Relaxed structures from a DFT study of Ag on Mo's site in MoTe2 (P63/mmc)

They can include metastable forms and reference structures, such as a clean host or a free molecule. Learned potentials proposed many of the starting structures, and made any amorphous part.

A periodic cell (1 Ag, 17 Mo and 36 Te atoms, charge -3), relaxed in HSE06:
54
Lattice="10.6266 0 0 5.3133 9.2029 0 0 0 14.1809" pbc="T T T"
Te 5.339 0.945 1.594
Te 8.898 7.169 1.733
Te 12.363 7.176 1.697
Te 1.986 0.968 1.769
Te 8.666 1.01 1.809
Te 3.489 4.076 1.847
Te 7.088 4.118 1.801
Te 10.6 4.136 1.806
Te 5.322 7.168 1.799
Ag 10.646 1.301 3.542
Mo 3.789 1.95 3.547
Mo 6.831 2.039 3.545
Mo 5.306 5.126 3.546
Mo 8.857 5.235 3.544
Mo 12.341 5.274 3.546
Mo 7.201 8.105 3.546
Mo 14.059 8.079 3.547
Mo 10.645 8.221 3.544
Te 3.488 4.078 5.245
Te 1.98 0.971 5.314
Te 8.669 1.014 5.278
Te 7.092 4.118 5.284
Te 10.6 4.128 5.282
Te 5.323 7.168 5.296
Te 8.899 7.168 5.357
Te 12.363 7.177 5.394
Te 5.34 0.943 5.493
Te 8.856 5.109 8.844
Te 12.39 5.108 8.847
Te 3.541 2.049 8.86
Te 7.084 2.051 8.867
Te 10.628 2.051 8.865
Te 5.308 5.113 8.852
Te 7.08 8.172 8.861
Te 10.622 8.174 8.872
Te 14.17 8.18 8.857
Mo 1.782 1.023 10.635
Mo 5.313 1.032 10.638
Mo 8.859 1.025 10.635
Mo 3.54 4.095 10.636
Mo 7.087 4.103 10.636
Mo 10.624 4.108 10.64
Mo 8.849 7.143 10.637
Mo 12.408 7.149 10.634
Mo 5.312 7.156 10.637
Te 3.542 2.048 12.414
Te 7.087 2.05 12.41
Te 10.628 2.048 12.408
Te 5.308 5.112 12.42
Te 8.851 5.109 12.431
Te 12.393 5.11 12.424
Te 7.081 8.175 12.41
Te 10.624 8.171 12.402
Te 14.168 8.18 12.412

A periodic cell (1 Ag, 17 Mo and 36 Te atoms, charge -1), relaxed in HSE06 with forces of up to 0.10 eV/Å left:
54
Lattice="10.6266 0 0 5.3133 9.2029 0 0 0 14.1809" pbc="T T T"
Te 5.357 0.95 1.541
Te 12.356 7.192 1.636
Te 2.079 0.904 1.671
Te 8.971 7.104 1.73
Te 8.638 0.993 1.772
Te 3.423 4.075 1.844
Te 7.102 4.131 1.821
Te 5.305 7.161 1.787
Te 10.631 4.067 1.968
Ag 10.687 1.429 3.374
Mo 3.849 1.941 3.511
Mo 6.801 2.031 3.52
Mo 5.272 5.096 3.534
Mo 7.22 8.101 3.48
Mo 14.012 8.085 3.511
Mo 10.689 8.246 3.541
Mo 8.806 5.231 3.637
Mo 12.337 5.374 3.561
Te 1.95 0.999 5.217
Te 8.749 1.071 5.184
Te 3.434 4.047 5.223
Te 5.321 7.196 5.23
Te 7.038 4.108 5.314
Te 10.582 4.303 5.426
Te 12.378 7.242 5.449
Te 8.896 7.252 5.362
Te 5.359 0.97 5.503
Te 10.628 2.054 8.849
Te 5.308 5.128 8.842
Te 8.848 5.125 8.835
Te 12.396 5.122 8.841
Te 14.174 8.195 8.849
Te 3.539 2.057 8.852
Te 7.088 2.058 8.854
Te 7.079 8.19 8.852
Te 10.623 8.188 8.858
Mo 1.776 1.035 10.626
Mo 5.317 1.04 10.621
Mo 8.864 1.038 10.623
Mo 3.544 4.109 10.621
Mo 7.083 4.112 10.618
Mo 10.625 4.11 10.614
Mo 5.315 7.169 10.624
Mo 8.852 7.162 10.62
Mo 12.407 7.167 10.618
Te 3.545 2.061 12.392
Te 7.087 2.063 12.388
Te 10.627 2.061 12.395
Te 5.308 5.123 12.398
Te 8.853 5.117 12.394
Te 12.391 5.12 12.394
Te 7.083 8.184 12.396
Te 10.625 8.183 12.381
Te 14.169 8.191 12.394

A periodic cell (1 Ag, 17 Mo and 36 Te atoms, charge -1, net moment 4 μB), relaxed in HSE06 with forces of up to 0.12 eV/Å left:
54
Lattice="10.6266 0 0 5.3133 9.2029 0 0 0 14.1809" pbc="T T T"
Te 5.332 0.962 1.633
Te 1.977 0.973 1.72
Te 8.674 1.011 1.738
Te 8.908 7.183 1.689
Te 12.382 7.202 1.673
Te 3.501 4.078 1.845
Te 7.077 4.107 1.795
Te 5.319 7.211 1.81
Te 10.613 4.127 1.879
Ag 10.65 1.558 3.534
Mo 3.743 1.923 3.542
Mo 6.878 2.006 3.542
Mo 5.316 5.141 3.542
Mo 8.802 5.282 3.544
Mo 12.384 5.328 3.544
Mo 7.225 8.141 3.541
Mo 10.66 8.191 3.542
Mo 14.06 8.165 3.541
Te 3.502 4.079 5.24
Te 10.613 4.137 5.218
Te 8.679 1.016 5.341
Te 7.077 4.106 5.289
Te 5.319 7.211 5.273
Te 1.969 0.977 5.358
Te 8.907 7.184 5.397
Te 12.384 7.204 5.412
Te 5.332 0.961 5.452
Te 3.543 2.057 8.86
Te 7.084 2.059 8.862
Te 10.627 2.052 8.862
Te 5.31 5.125 8.858
Te 8.855 5.119 8.856
Te 12.395 5.119 8.855
Te 7.083 8.188 8.857
Te 10.625 8.19 8.868
Te 14.168 8.192 8.855
Mo 1.78 1.032 10.632
Mo 5.317 1.042 10.634
Mo 8.857 1.033 10.632
Mo 3.542 4.105 10.632
Mo 7.087 4.108 10.632
Mo 10.63 4.106 10.631
Mo 5.315 7.174 10.631
Mo 8.854 7.165 10.632
Mo 12.407 7.165 10.631
Te 3.541 2.057 12.406
Te 7.086 2.058 12.405
Te 10.627 2.053 12.402
Te 5.31 5.125 12.405
Te 8.856 5.118 12.408
Te 12.394 5.119 12.408
Te 7.083 8.187 12.406
Te 10.627 8.185 12.396
Te 14.168 8.19 12.405

A periodic cell (1 Ag, 17 Mo and 36 Te atoms, charge -1), relaxed in HSE06:
54
Lattice="10.6266 0 0 5.3133 9.2029 0 0 0 14.1809" pbc="T T T"
Te 5.339 0.946 1.582
Te 12.349 7.204 1.627
Te 8.919 7.197 1.667
Te 1.964 0.978 1.778
Te 8.706 1.008 1.81
Te 3.489 4.076 1.846
Te 7.091 4.108 1.816
Te 5.32 7.201 1.821
Te 10.62 4.159 1.888
Ag 10.656 1.562 3.536
Mo 3.795 1.927 3.541
Mo 6.835 1.983 3.541
Mo 5.302 5.13 3.542
Mo 8.832 5.319 3.544
Mo 12.383 5.365 3.544
Mo 7.254 8.114 3.542
Mo 13.985 8.079 3.543
Mo 10.657 8.212 3.542
Te 3.49 4.075 5.238
Te 10.618 4.168 5.204
Te 1.958 0.982 5.302
Te 8.709 1.012 5.269
Te 7.09 4.107 5.267
Te 5.321 7.201 5.263
Te 8.917 7.2 5.418
Te 5.337 0.947 5.5
Te 12.35 7.207 5.46
Te 3.542 2.058 8.861
Te 7.086 2.06 8.863
Te 10.628 2.055 8.858
Te 5.309 5.123 8.852
Te 8.854 5.117 8.856
Te 12.395 5.118 8.856
Te 7.08 8.187 8.859
Te 10.624 8.187 8.872
Te 14.172 8.192 8.858
Mo 1.776 1.034 10.632
Mo 5.318 1.04 10.633
Mo 8.861 1.037 10.632
Mo 3.545 4.107 10.632
Mo 7.083 4.109 10.633
Mo 10.628 4.104 10.633
Mo 5.315 7.167 10.632
Mo 8.853 7.163 10.632
Mo 12.406 7.165 10.63
Te 3.541 2.058 12.404
Te 7.088 2.059 12.403
Te 10.628 2.054 12.405
Te 5.309 5.124 12.412
Te 8.853 5.118 12.409
Te 12.395 5.119 12.408
Te 7.081 8.187 12.403
Te 10.626 8.184 12.393
Te 14.171 8.191 12.403

A periodic cell (1 Ag, 17 Mo and 36 Te atoms, charge +1), relaxed in HSE06:
54
Lattice="10.6266 0 0 5.3133 9.2029 0 0 0 14.1809" pbc="T T T"
Te 5.354 0.956 1.56
Te 12.352 7.227 1.56
Te 8.946 7.211 1.669
Te 3.456 4.042 1.846
Te 7.079 4.101 1.803
Te 5.318 7.146 1.798
Te 1.922 0.945 1.872
Te 8.74 0.949 1.92
Te 10.639 4.273 1.861
Mo 3.836 1.912 3.541
Mo 6.805 2.001 3.542
Ag 10.654 2.08 3.542
Mo 5.273 5.092 3.542
Mo 8.788 5.296 3.542
Mo 12.433 5.44 3.543
Mo 7.205 8.023 3.541
Mo 13.991 7.95 3.542
Mo 10.691 8.223 3.542
Te 1.922 0.944 5.215
Te 8.739 0.952 5.165
Te 3.456 4.042 5.239
Te 10.642 4.276 5.221
Te 7.08 4.101 5.281
Te 5.317 7.146 5.285
Te 8.947 7.212 5.414
Te 5.348 0.957 5.524
Te 12.355 7.234 5.523
Te 3.538 2.045 8.863
Te 7.089 2.049 8.865
Te 10.626 2.044 8.858
Te 5.309 5.108 8.857
Te 8.85 5.109 8.863
Te 12.397 5.109 8.862
Te 7.079 8.177 8.863
Te 10.624 8.182 8.876
Te 14.176 8.182 8.862
Mo 1.771 1.026 10.633
Mo 5.318 1.035 10.634
Mo 8.866 1.03 10.632
Mo 3.546 4.094 10.632
Mo 7.082 4.097 10.633
Mo 10.628 4.091 10.631
Mo 5.317 7.153 10.631
Mo 8.854 7.158 10.632
Mo 12.409 7.16 10.63
Te 3.537 2.046 12.402
Te 7.09 2.049 12.402
Te 10.626 2.045 12.405
Te 5.308 5.11 12.408
Te 8.851 5.109 12.402
Te 12.396 5.109 12.4
Te 7.079 8.177 12.402
Te 10.626 8.178 12.388
Te 14.175 8.181 12.399

A periodic cell (1 Ag, 17 Mo and 36 Te atoms, charge +1), relaxed in HSE06 with forces of up to 0.11 eV/Å left:
54
Lattice="10.6266 0 0 5.3133 9.2029 0 0 0 14.1809" pbc="T T T"
Te 5.331 0.953 1.595
Te 8.926 7.204 1.635
Te 12.342 7.213 1.598
Te 3.515 4.076 1.836
Te 7.095 4.089 1.788
Te 5.317 7.165 1.785
Te 1.894 0.947 1.862
Te 8.727 0.947 1.881
Te 10.627 4.247 1.859
Mo 3.788 1.925 3.541
Mo 6.848 2 3.542
Ag 10.627 2.058 3.542
Mo 5.333 5.124 3.542
Mo 8.798 5.336 3.542
Mo 12.422 5.386 3.542
Mo 7.236 8.021 3.542
Mo 14.016 7.992 3.541
Mo 10.654 8.201 3.542
Te 1.895 0.948 5.223
Te 8.726 0.946 5.203
Te 3.515 4.074 5.247
Te 10.626 4.246 5.223
Te 7.096 4.087 5.295
Te 5.318 7.162 5.3
Te 8.926 7.204 5.449
Te 5.331 0.952 5.488
Te 12.344 7.213 5.486
Te 3.538 2.047 8.863
Te 7.087 2.048 8.865
Te 10.626 2.044 8.857
Te 5.312 5.11 8.856
Te 8.853 5.109 8.864
Te 12.399 5.108 8.862
Te 7.08 8.18 8.863
Te 10.625 8.182 8.876
Te 14.174 8.181 8.862
Mo 1.771 1.028 10.633
Mo 5.316 1.034 10.634
Mo 8.864 1.029 10.632
Mo 3.549 4.095 10.633
Mo 7.083 4.097 10.634
Mo 10.63 4.09 10.631
Mo 5.318 7.155 10.631
Mo 8.854 7.158 10.632
Mo 12.407 7.158 10.631
Te 3.538 2.048 12.403
Te 7.088 2.048 12.402
Te 10.625 2.045 12.407
Te 5.312 5.112 12.409
Te 8.854 5.109 12.402
Te 12.398 5.109 12.401
Te 7.08 8.179 12.4
Te 10.627 8.178 12.389
Te 14.173 8.18 12.399

A periodic cell (1 Ag, 17 Mo and 36 Te atoms, charge -2, net moment 1 μB), relaxed in HSE06:
54
Lattice="10.6266 0 0 5.3133 9.2029 0 0 0 14.1809" pbc="T T T"
Te 5.342 0.94 1.628
Te 2.007 0.932 1.672
Te 8.66 0.98 1.699
Te 8.91 7.141 1.719
Te 12.371 7.158 1.699
Te 7.09 4.098 1.818
Te 5.313 7.183 1.807
Te 3.465 4.056 1.867
Te 10.596 4.079 1.875
Ag 10.653 1.439 3.459
Mo 3.751 1.892 3.539
Mo 6.89 1.989 3.54
Mo 5.302 5.119 3.548
Mo 7.218 8.139 3.526
Mo 14.059 8.16 3.531
Mo 8.821 5.247 3.584
Mo 12.341 5.29 3.577
Mo 10.659 8.187 3.551
Te 3.482 4.047 5.244
Te 1.936 0.979 5.34
Te 8.725 1.034 5.315
Te 7.068 4.087 5.301
Te 5.316 7.2 5.263
Te 10.595 4.21 5.389
Te 8.884 7.193 5.388
Te 12.392 7.203 5.405
Te 5.339 0.952 5.457
Te 8.852 5.109 8.847
Te 12.394 5.107 8.848
Te 3.541 2.043 8.86
Te 7.084 2.044 8.863
Te 10.627 2.041 8.87
Te 5.308 5.114 8.864
Te 7.081 8.176 8.858
Te 10.623 8.174 8.872
Te 14.166 8.181 8.855
Mo 1.785 1.016 10.638
Mo 5.315 1.031 10.637
Mo 8.851 1.018 10.637
Mo 3.535 4.089 10.635
Mo 7.092 4.093 10.635
Mo 10.627 4.105 10.632
Mo 8.847 7.146 10.634
Mo 12.409 7.148 10.633
Mo 5.313 7.167 10.636
Te 3.542 2.044 12.414
Te 7.084 2.045 12.411
Te 10.627 2.044 12.401
Te 5.308 5.111 12.405
Te 8.855 5.105 12.418
Te 12.392 5.105 12.416
Te 7.084 8.172 12.414
Te 10.625 8.168 12.397
Te 14.164 8.176 12.414

A periodic cell (1 Ag, 17 Mo and 36 Te atoms, net moment 1 μB), relaxed in HSE06 with forces of up to 0.16 eV/Å left:
54
Lattice="10.6266 0 0 5.3133 9.2029 0 0 0 14.1809" pbc="T T T"
Te 5.363 0.943 1.553
Te 12.365 7.206 1.601
Te 8.927 7.188 1.681
Te 1.994 0.962 1.77
Te 8.681 0.996 1.81
Te 3.459 4.06 1.845
Te 7.071 4.104 1.779
Te 5.315 7.184 1.802
Te 10.6 4.163 1.87
Ag 10.661 1.494 3.532
Mo 3.849 1.916 3.53
Mo 6.83 2.014 3.53
Mo 5.295 5.109 3.53
Mo 8.788 5.275 3.529
Mo 12.369 5.387 3.531
Mo 7.226 8.102 3.531
Mo 14.004 8.068 3.532
Mo 10.681 8.211 3.53
Te 3.46 4.06 5.215
Te 10.601 4.161 5.19
Te 1.994 0.961 5.291
Te 8.678 0.997 5.252
Te 7.072 4.104 5.279
Te 5.315 7.181 5.262
Te 8.929 7.185 5.38
Te 5.361 0.943 5.507
Te 12.365 7.206 5.461
Te 10.629 2.048 8.844
Te 5.31 5.118 8.842
Te 8.854 5.113 8.845
Te 12.394 5.112 8.845
Te 7.082 8.18 8.847
Te 14.173 8.186 8.846
Te 3.542 2.053 8.851
Te 7.087 2.055 8.852
Te 10.625 8.182 8.858
Mo 1.775 1.028 10.618
Mo 5.319 1.035 10.62
Mo 8.866 1.032 10.618
Mo 3.545 4.102 10.618
Mo 7.084 4.105 10.619
Mo 10.629 4.096 10.618
Mo 5.317 7.162 10.618
Mo 8.855 7.159 10.618
Mo 12.407 7.161 10.617
Te 10.628 2.048 12.391
Te 3.541 2.052 12.386
Te 7.09 2.054 12.385
Te 5.309 5.118 12.394
Te 8.854 5.113 12.392
Te 12.394 5.113 12.39
Te 7.082 8.18 12.388
Te 10.627 8.179 12.378
Te 14.172 8.185 12.387

The host's own cell (MoTe2), relaxed in DD-RSH-CAM with the lattice held:
{"group": "P6_3/mmc", "cell": {"a": 3.542, "c": 14.181}, "sites": [["Mo", "2c", "1/3", "2/3", 0.25], ["Te", "4f", "1/3", "2/3", 0.6246]]}

A periodic cell (1 Ag, 17 Mo and 36 Te atoms, charge +3, net moment 2 μB), relaxed in DD-RSH-CAM:
54
Lattice="10.6266 0 0 5.3133 9.2029 0 0 0 14.1809" pbc="T T T"
Te 5.319 0.962 1.616
Te 8.93 7.204 1.584
Te 12.346 7.197 1.615
Te 1.924 0.876 1.834
Te 3.517 4.077 1.808
Te 7.089 4.091 1.77
Te 10.581 4.304 1.845
Te 5.314 7.17 1.769
Te 8.768 0.97 1.895
Mo 3.746 1.961 3.541
Mo 6.869 2.022 3.54
Ag 10.743 2.111 3.542
Mo 5.333 5.131 3.542
Mo 12.44 5.342 3.543
Mo 8.715 5.375 3.542
Mo 7.235 7.937 3.542
Mo 14.043 7.998 3.544
Mo 10.629 8.181 3.542
Te 1.924 0.879 5.246
Te 8.767 0.972 5.189
Te 10.578 4.307 5.243
Te 3.518 4.074 5.276
Te 7.091 4.087 5.311
Te 5.316 7.165 5.318
Te 5.32 0.96 5.465
Te 8.932 7.201 5.5
Te 12.346 7.196 5.472
Te 3.537 2.046 8.86
Te 7.082 2.048 8.859
Te 10.622 2.042 8.853
Te 5.308 5.107 8.85
Te 8.847 5.107 8.864
Te 12.398 5.107 8.859
Te 7.076 8.178 8.862
Te 10.628 8.186 8.872
Te 14.171 8.179 8.855
Mo 1.765 1.031 10.634
Mo 5.319 1.037 10.634
Mo 8.861 1.028 10.632
Mo 3.55 4.097 10.632
Mo 7.077 4.095 10.636
Mo 10.629 4.085 10.63
Mo 5.311 7.151 10.628
Mo 8.856 7.16 10.632
Mo 12.41 7.159 10.631
Te 3.536 2.048 12.405
Te 7.084 2.047 12.409
Te 10.621 2.043 12.411
Te 5.306 5.11 12.414
Te 8.85 5.107 12.402
Te 12.395 5.107 12.405
Te 7.075 8.175 12.4
Te 10.631 8.18 12.392
Te 14.17 8.177 12.405

A periodic cell (1 Ag, 17 Mo and 36 Te atoms, charge +2, net moment 1 μB), relaxed in DD-RSH-CAM:
54
Lattice="10.6266 0 0 5.3133 9.2029 0 0 0 14.1809" pbc="T T T"
Te 5.318 0.959 1.597
Te 8.928 7.205 1.646
Te 12.338 7.199 1.592
Te 1.902 0.943 1.846
Te 3.506 4.069 1.804
Te 7.084 4.091 1.794
Te 10.629 4.26 1.845
Te 5.31 7.164 1.785
Te 8.714 0.939 1.879
Mo 3.768 1.966 3.542
Mo 6.836 2.002 3.543
Ag 10.626 2.058 3.542
Mo 5.293 5.113 3.542
Mo 8.79 5.314 3.544
Mo 12.454 5.362 3.542
Mo 7.205 8.027 3.541
Mo 14.006 7.976 3.542
Mo 10.663 8.203 3.542
Te 1.903 0.943 5.24
Te 8.714 0.939 5.205
Te 10.629 4.26 5.238
Te 3.506 4.069 5.28
Te 7.085 4.089 5.29
Te 5.311 7.162 5.3
Te 8.928 7.205 5.439
Te 5.316 0.956 5.488
Te 12.341 7.2 5.493
Te 3.538 2.047 8.861
Te 7.085 2.049 8.86
Te 10.625 2.043 8.854
Te 5.311 5.11 8.853
Te 8.851 5.109 8.861
Te 12.398 5.108 8.86
Te 7.08 8.179 8.86
Te 10.628 8.185 8.873
Te 14.174 8.181 8.858
Mo 1.769 1.029 10.634
Mo 5.318 1.037 10.635
Mo 8.865 1.03 10.633
Mo 3.549 4.096 10.633
Mo 7.083 4.098 10.634
Mo 10.63 4.088 10.631
Mo 5.317 7.155 10.631
Mo 8.857 7.16 10.632
Mo 12.41 7.159 10.631
Te 3.538 2.047 12.406
Te 7.087 2.05 12.408
Te 10.624 2.044 12.411
Te 5.311 5.112 12.412
Te 8.853 5.109 12.406
Te 12.397 5.108 12.404
Te 7.08 8.178 12.404
Te 10.63 8.18 12.392
Te 14.173 8.179 12.404

A periodic cell (1 Ag, 17 Mo and 36 Te atoms, charge +1, net moment 2 μB), relaxed in DD-RSH-CAM:
54
Lattice="10.6266 0 0 5.3133 9.2029 0 0 0 14.1809" pbc="T T T"
Te 5.322 0.95 1.586
Te 8.926 7.189 1.633
Te 12.339 7.212 1.597
Te 1.91 0.949 1.845
Te 3.517 4.08 1.843
Te 7.102 4.087 1.789
Te 10.634 4.245 1.846
Te 5.311 7.171 1.78
Te 8.721 0.946 1.865
Mo 3.781 1.929 3.54
Mo 6.856 1.995 3.539
Ag 10.62 2.048 3.543
Mo 5.344 5.134 3.541
Mo 8.803 5.323 3.547
Mo 12.413 5.379 3.542
Mo 7.23 8.024 3.535
Mo 14.024 8.006 3.544
Mo 10.649 8.203 3.542
Te 8.719 0.946 5.219
Te 1.906 0.955 5.231
Te 3.52 4.075 5.239
Te 10.631 4.254 5.246
Te 7.099 4.083 5.295
Te 5.316 7.17 5.302
Te 5.328 0.95 5.493
Te 8.915 7.207 5.45
Te 12.336 7.206 5.49
Te 3.538 2.047 8.86
Te 7.086 2.048 8.861
Te 10.625 2.043 8.854
Te 5.312 5.11 8.852
Te 8.852 5.11 8.859
Te 12.399 5.108 8.859
Te 7.079 8.181 8.861
Te 10.626 8.183 8.869
Te 14.173 8.18 8.858
Mo 1.77 1.029 10.634
Mo 5.317 1.034 10.634
Mo 8.864 1.029 10.632
Mo 3.55 4.096 10.633
Mo 7.084 4.098 10.634
Mo 10.63 4.089 10.63
Mo 5.318 7.155 10.631
Mo 8.857 7.16 10.632
Mo 12.407 7.159 10.631
Te 3.538 2.048 12.407
Te 7.087 2.048 12.407
Te 10.624 2.045 12.41
Te 5.312 5.112 12.413
Te 8.854 5.108 12.404
Te 12.397 5.108 12.405
Te 7.08 8.179 12.405
Te 10.628 8.179 12.396
Te 14.172 8.18 12.404

A periodic cell (1 Ag, 17 Mo and 36 Te atoms, net moment 3 μB), relaxed in DD-RSH-CAM:
54
Lattice="10.6266 0 0 5.3133 9.2029 0 0 0 14.1809" pbc="T T T"
Te 5.334 0.934 1.56
Te 12.36 7.188 1.64
Te 8.914 7.18 1.654
Te 1.994 0.971 1.754
Te 8.66 1.001 1.774
Te 3.502 4.085 1.833
Te 7.082 4.107 1.783
Te 5.312 7.202 1.789
Te 10.605 4.144 1.877
Ag 10.644 1.518 3.511
Mo 3.802 1.933 3.529
Mo 6.83 2.003 3.53
Mo 5.319 5.141 3.531
Mo 8.801 5.302 3.538
Mo 12.381 5.335 3.539
Mo 7.24 8.106 3.529
Mo 14.035 8.121 3.53
Mo 10.652 8.198 3.533
Te 3.506 4.082 5.233
Te 10.603 4.173 5.225
Te 1.977 0.981 5.293
Te 8.675 1.014 5.275
Te 7.079 4.103 5.282
Te 5.313 7.204 5.272
Te 8.91 7.188 5.413
Te 12.365 7.199 5.428
Te 5.331 0.935 5.5
Te 3.542 2.058 8.849
Te 10.627 2.052 8.843
Te 5.31 5.125 8.84
Te 8.854 5.117 8.843
Te 12.395 5.117 8.841
Te 7.082 8.188 8.846
Te 14.17 8.191 8.844
Te 7.085 2.06 8.851
Te 10.626 8.187 8.854
Mo 1.774 1.036 10.621
Mo 5.318 1.039 10.622
Mo 8.864 1.036 10.62
Mo 3.546 4.109 10.62
Mo 7.084 4.111 10.621
Mo 10.629 4.101 10.619
Mo 5.315 7.169 10.62
Mo 8.857 7.164 10.62
Mo 12.406 7.164 10.619
Te 3.541 2.058 12.393
Te 7.087 2.059 12.391
Te 10.626 2.053 12.398
Te 5.309 5.125 12.401
Te 8.855 5.117 12.398
Te 12.394 5.117 12.397
Te 7.082 8.186 12.393
Te 10.627 8.183 12.386
Te 14.169 8.189 12.395

A periodic cell (1 Ag, 17 Mo and 36 Te atoms, charge -1, net moment 2 μB), relaxed in DD-RSH-CAM:
54
Lattice="10.6266 0 0 5.3133 9.2029 0 0 0 14.1809" pbc="T T T"
Te 5.35 0.941 1.578
Te 1.995 0.961 1.739
Te 8.911 7.182 1.689
Te 12.368 7.183 1.674
Te 8.696 1.021 1.776
Te 7.088 4.114 1.799
Te 10.582 4.17 1.795
Te 5.314 7.2 1.798
Te 3.476 4.076 1.857
Ag 10.663 1.508 3.518
Mo 3.8 1.917 3.539
Mo 6.861 2.008 3.54
Mo 5.311 5.141 3.542
Mo 7.23 8.126 3.537
Mo 14.051 8.142 3.539
Mo 10.662 8.215 3.545
Mo 8.822 5.283 3.552
Mo 12.334 5.307 3.554
Te 3.483 4.072 5.235
Te 1.974 0.975 5.323
Te 8.716 1.037 5.289
Te 7.082 4.11 5.292
Te 10.581 4.206 5.34
Te 5.315 7.204 5.281
Te 8.904 7.196 5.401
Te 12.376 7.198 5.416
Te 5.348 0.945 5.503
Te 5.308 5.126 8.85
Te 8.853 5.12 8.847
Te 12.393 5.119 8.846
Te 3.542 2.058 8.858
Te 7.085 2.061 8.861
Te 10.628 2.058 8.855
Te 7.081 8.188 8.856
Te 10.624 8.185 8.864
Te 14.17 8.193 8.854
Mo 1.777 1.036 10.632
Mo 5.317 1.038 10.633
Mo 8.863 1.038 10.631
Mo 3.544 4.108 10.631
Mo 7.085 4.113 10.632
Mo 10.627 4.11 10.632
Mo 5.315 7.17 10.632
Mo 8.853 7.162 10.632
Mo 12.406 7.164 10.63
Te 3.542 2.058 12.407
Te 7.087 2.06 12.404
Te 10.627 2.057 12.408
Te 5.308 5.124 12.413
Te 8.853 5.119 12.416
Te 12.394 5.119 12.413
Te 7.082 8.187 12.407
Te 10.626 8.181 12.398
Te 14.168 8.19 12.408

A periodic cell (1 Ag, 17 Mo and 36 Te atoms, charge -2, net moment 1 μB), relaxed in DD-RSH-CAM:
54
Lattice="10.6266 0 0 5.3133 9.2029 0 0 0 14.1809" pbc="T T T"
Te 5.34 0.933 1.584
Te 8.909 7.181 1.669
Te 12.346 7.182 1.653
Te 1.98 0.95 1.754
Te 8.716 1.008 1.778
Te 3.47 4.061 1.85
Te 7.099 4.088 1.825
Te 10.586 4.163 1.786
Te 5.314 7.192 1.825
Ag 10.665 1.472 3.55
Mo 3.791 1.913 3.546
Mo 6.853 1.947 3.544
Mo 5.293 5.115 3.545
Mo 8.854 5.297 3.541
Mo 12.328 5.305 3.543
Mo 7.263 8.1 3.549
Mo 13.986 8.1 3.548
Mo 10.641 8.207 3.546
Te 3.469 4.063 5.239
Te 1.982 0.949 5.343
Te 8.711 1.008 5.313
Te 7.102 4.088 5.261
Te 10.586 4.16 5.301
Te 5.314 7.19 5.271
Te 8.912 7.173 5.421
Te 12.345 7.178 5.437
Te 5.34 0.933 5.506
Te 5.308 5.11 8.85
Te 8.853 5.105 8.847
Te 12.39 5.104 8.847
Te 3.542 2.045 8.86
Te 7.084 2.047 8.863
Te 10.627 2.046 8.86
Te 7.079 8.172 8.858
Te 10.621 8.171 8.87
Te 14.17 8.177 8.856
Mo 1.778 1.021 10.635
Mo 5.316 1.025 10.637
Mo 8.859 1.022 10.635
Mo 3.542 4.093 10.635
Mo 7.083 4.098 10.636
Mo 10.625 4.099 10.638
Mo 8.85 7.144 10.636
Mo 12.406 7.149 10.633
Mo 5.312 7.153 10.636
Te 3.542 2.044 12.413
Te 7.087 2.046 12.411
Te 10.627 2.043 12.412
Te 5.307 5.11 12.421
Te 8.851 5.104 12.427
Te 12.393 5.106 12.422
Te 7.08 8.173 12.411
Te 10.624 8.167 12.402
Te 14.169 8.175 12.413

A periodic cell (1 Ag, 17 Mo and 36 Te atoms, charge -3, net moment 2 μB), relaxed in DD-RSH-CAM with forces of up to 0.12 eV/Å left:
54
Lattice="10.6266 0 0 5.3133 9.2029 0 0 0 14.1809" pbc="T T T"
Te 5.339 0.945 1.616
Te 1.971 0.949 1.708
Te 8.717 1.004 1.729
Te 8.905 7.177 1.676
Te 12.355 7.186 1.658
Te 7.099 4.082 1.825
Te 10.59 4.154 1.792
Te 5.315 7.195 1.83
Te 3.471 4.057 1.85
Ag 10.664 1.471 3.546
Mo 3.753 1.903 3.546
Mo 6.885 1.941 3.545
Mo 5.295 5.112 3.545
Mo 8.851 5.292 3.543
Mo 12.331 5.305 3.543
Mo 7.257 8.12 3.546
Mo 13.992 8.118 3.546
Mo 10.644 8.196 3.545
Te 3.469 4.06 5.239
Te 7.101 4.084 5.264
Te 10.593 4.157 5.303
Te 5.315 7.194 5.264
Te 1.968 0.95 5.378
Te 8.716 1.004 5.358
Te 8.907 7.173 5.414
Te 12.354 7.181 5.43
Te 5.34 0.944 5.474
Te 8.854 5.108 8.839
Te 12.388 5.105 8.838
Te 7.085 8.173 8.845
Te 14.164 8.178 8.849
Te 3.543 2.045 8.856
Te 7.081 2.045 8.852
Te 10.625 2.042 8.878
Te 5.312 5.113 8.867
Te 10.621 8.173 8.875
Mo 1.797 1.004 10.635
Mo 5.319 1.032 10.638
Mo 8.831 1.014 10.636
Mo 3.528 4.094 10.636
Mo 7.104 4.089 10.637
Mo 10.622 4.12 10.638
Mo 8.843 7.139 10.636
Mo 12.407 7.139 10.633
Mo 5.318 7.174 10.636
Te 3.542 2.042 12.421
Te 7.084 2.043 12.427
Te 10.625 2.041 12.394
Te 5.311 5.112 12.404
Te 8.854 5.107 12.434
Te 12.39 5.106 12.43
Te 7.086 8.173 12.425
Te 10.624 8.166 12.396
Te 14.163 8.175 12.419
